Q: What does r²SCAN+rVV10 give for Br1 Cl4 Ga1 Pb1 (space group C2/m, no. 12)?
A: The volume is 33 Å³/atom.

Task: estimate the r2SCAN result for Mo9 Se11 (space group Cmcm, no. 63).
Answer: volume 22 Å³/atom
Measurements on Mo9 Se11 (P63/m) find a volume of 23.29 Å³/atom (293 K, diffraction).

Task: estimate the r2SCAN result for Sc3PdZn8 (space group R3m).
Answer: volume 16 Å³/atom

Q: What does r2SCAN give for In2 Mg1 Rh4 Y1 (space group P4/mmm, no. 123)?
A: The volume is 17 Å³/atom.